Calculated properties

## In3Ga4AlP8 (Pm), neutral In vacancy (site 1 of 3), 32-atom cell
PBE results
theoretical widest gap in the density of states around E_F: 0.779 eV
theoretical E_gap (HOMO-LUMO): 0.000 eV

## Al2B3N5 (Cm), neutral Al vacancy (site 2 of 2), 30-atom cell, from the pure elements
PBEsol results
E_form: 6.86 eV

## Al1 As3 Ga1 In1 (P3m1), neutral arsenic on the indium site (As_In), calculated in a cell of 24 atoms
PBE results
average outward movement of the atoms coordinating the defect site: 0.003 Å
maximum host-atom displacement Δr_max: 0.073 Å

## gamma-Ni, (001) facet, 3.5 Å thin film
PBEsol results
surface energy γ: 2.58 J/m2
experiment: Ni (Fm-3m): mean surface energy 1.86 J/m² (in ultra high vacuum or helium)

## As2 Ba2 Cd1 (Cmc21)
PBEsol results
atomic volume: 31.4 Å³ per atom
experiment: volume 32.18 Å³/atom (150 K, diffraction)

## Mo3 S7 Te1 W1 (Pm)
LDA results
remark: doubtful: it includes the strain energy of another functional's geometry
ΔE_f: -0.82 eV per atom

## ordered Si0.5Ge0.5 (P1), carbon substituting for germanium (C_Ge) (site 4 of 4), sublattice concentration 1/16
HSE06@PBE results
theoretical widest gap in the density of states around E_F: 0.960 eV
theoretical E_gap (HOMO-LUMO): 0.960 eV
experiment: Si0.5Ge0.5 (alloy, amorphous): optical gap 1.43 eV (film, hydrogenated a-Si,Ge:H, about 50 at.% Ge, magnetron sputtered, Tauc plot)

## WC-type NbN (P-6m2), (11-20) surface, 10.3 Å film
LDA results
electron work function: 4.32 eV
experiment: NbN (phase not stated): work function 3.92 eV